crystal & symmetry & system & functional & remark & result & measured \\
\hline
ZrTa4C5 & C2/m & (100) surface, 9.1 Å film & r2SCAN meta-GGA & doubtful: it includes the strain energy of another functional's geometry & surface energy 3.70 J/m² & - \\
ordered Ge$_{1.5}$Sn$_{1.5}$N$_{4}$ & No. 174 & - & DFT (PBEsol) & - & elastic constant C44 45.14 GPa; highest zone-centre vibration of the computed cell 843.0 cm⁻¹ & - \\
ordered Sr$_{0.5}$Ca$_{0.5}$Mg$_{2}$ & No. 186 & - & DFT (PBE) & - & formation energy -0.10 eV per atom & - \\
MgSiO$_{3}$ (1 0 0) & No. 12 & 18.5 Å thick & DFT (PBEsol) & - & ionization potential 7.75 eV & - \\
zirconium selenide ZrSe$_{2}$ & No. 29 & (1 0 0) slab, 10.0 Å thick & rSCAN & - & electron affinity 3.24 eV & ZrSe2 (P-3m1): electron affinity = 5.02 eV ((001) face, photoemission threshold minus known band gap) \\
Si2N2O & Cmc21 & (010) surface, 8.3 Å film & HSE06 hybrid DFT & - & calculated smallest direct gap 4.563 eV & - \\
TeSO$_{6}$ & No. 148 & neutral S antisite on the Te site, 32 atoms/cell & DFT-LDA & - & calculated widest gap near the Fermi level 0.512 eV; calculated gap between filled and empty levels 0.512 eV & - \\
yttrium chloride YCl$_{3}$ & No. 12 & - & PBE+D3(BJ) & - & formation energy -2.44 eV per atom & formation enthalpy = -1000 kJ/mol (298 K, evaluated from experimental literature data) \\
Si-II (1 1 0) & - & 11.8 Å thick & SCC-DFTB (tight binding) & - & surface energy 1.05 J/m² & Si (Fd-3m): surface energy = 1.81 J/m² (single crystal, (110) face, double cantilever beam) \\
tin oxide SnO & - & nanosheet & DFT (PBEsol) & - & lattice constant a 3.792 Å; height between the outermost atoms 2.348 Å & - \\
3R-InSe & - & nanosheet, 1L nanosheet & PBE+D4 & - & ionization potential 6.02 eV & - \\
Fe$_{5}$PtNi$_{4}$ intermetallic & No. 47 & (1 1 0) slab, 8.4 Å thick & DFT (PBE) & - & surface energy 2.00 J/m² & - \\
B2 SrCd & - & substitutional K on the Sr site, 1 out of 16 & r2SCAN meta-GGA & - & substitution energy 1.01 eV & - \\
Li$_{2}$PdPt$_{2}$SN$_{8}$ & No. 12 & - & PET-MAD-S 1.6 (machine-learned potential) & - & bulk modulus 135 GPa & - \\
Ca$_{2}$NH (10-10) & No. 164 & 6.0 Å thick & HSE06@PBE & - & ionization potential 4.25 eV & - \\
ordered W$_{0.75}$Mo$_{0.25}$ (0 1 0) & No. 11 & 4.4 Å thick & DFT (PBEsol) & - & surface energy 3.31 J/m² & - \\
Cr & - & (001)-oriented film, thickness ~10 Å, Co replacing the outermost Cr atoms & DFT (PBEsol) & - & net magnetic moment 0.39 μB per atom & - \\
monoclinic NiP2 & C2/c & - & r2SCAN meta-GGA & - & lattice constant a 6.461 Å; lattice constant b 5.568 Å; lattice constant c 5.591 Å; density 4.562 g/cm³; mean distance to the nearest neighbour 2.193 Å; β of the conventional cell 119.2 ° & a = 6.374, b = 5.616, c = 5.629 Å (single crystal, 100 K, single-crystal X-ray diffraction, on the paper's own axes), density = 4.62 g/cm³ \\
HfRe$_{2}$ intermetallic & No. 194 & - & optB88-vdW & - & density of states within about 0.4 eV of the Fermi level 0.841 states/eV per atom & - \\
ordered InSe$_{0.75}$S$_{0.25}$ & No. 156 & substitutional Bi on the Se site (site 2 of 3), 8.33% Bi substitution & HSE03 & doubtful & net spin moment of the cell 0.000 μB; largest spin moment on one atom 0.000 μB & - \\
RhPt intermetallic & No. 123 & (1 1 0) slab, 5.8 Å thick & DFT (PBE) & - & density of states within about 0.2 eV of the Fermi level 1.803 states/eV per atom & - \\
W2MoS6 & Cm & sheet, 3 layers & PBE+D3(BJ) & - & cleavage energy 0.57 J/m² & - \\
Nb3SnS8 & - & sheet & r2SCAN meta-GGA & - & density of states within about 0.4 eV of the Fermi level 0.455 states/eV per atom; mean in-plane Young's modulus of the sheet 74.01 N/m & - \\
titanium niobium nitride Ti$_{2}$NbN$_{3}$ & No. 71 & - & MACE-MPA-0 (machine-learned potential) & - & formation energy -1.51 eV per atom & - \\
strontium hafnium titanium oxide Sr$_{2}$HfTiO$_{6}$ & No. 87 & neutral Sr vacancy, 40 atoms/cell & r2SCAN meta-GGA & - & largest spin moment on one atom 0.104 μB & - \\
cadmium manganese telluride CdMn$_{3}$Te$_{4}$ & No. 164 & (10-10) slab, 3.7 Å thick & DFT (PBE) & not the ground state & density of states within about 0.2 eV of the Fermi level 0.472 states/eV per atom; spin polarisation near the Fermi level 43.43 %; largest spin moment on one atom 4.024 μB & - \\
ordered Ge$_{2.5}$Si$_{0.5}$C (11-20) & No. 156 & 9.0 Å thick & DFT (PBE) & - & ionization potential 4.51 eV & - \\
2H-NbS$_{2}$ & No. 194 & nanosheet, 1L nanosheet & rVV10 & - & cleavage energy 0.44 J/m² & - \\
magnesium zinc oxide Mg$_{2}$ZnO$_{3}$ & - & (001)-oriented film, thickness ≈ 9 Å, indexed as {110} in the underlying cubic cell & DFT-LDA & - & electron affinity 3.24 eV & - \\
TaSiAs & P4/nmm & (100) surface, 3.5 Å film & DFT-LDA & - & work function 5.04 eV & - \\
strontium copper antimonide SrCuSb & No. 194 & neutral Sb vacancy, 24 atoms/cell & r2SCAN meta-GGA & - & mean outward shift of the defect site's first shell of neighbours 0.059 Å; largest shift of a host atom 0.059 Å & - \\
B3 BeSe & - & substitutional Sb on the Se site, 1 out of 27 & DFT (PBEsol) & doubtful: the moment doesn't fit the electron count, so bands are partly filled on this k-mesh & net spin moment of the cell 0.777 μB; largest spin moment on one atom 0.161 μB & - \\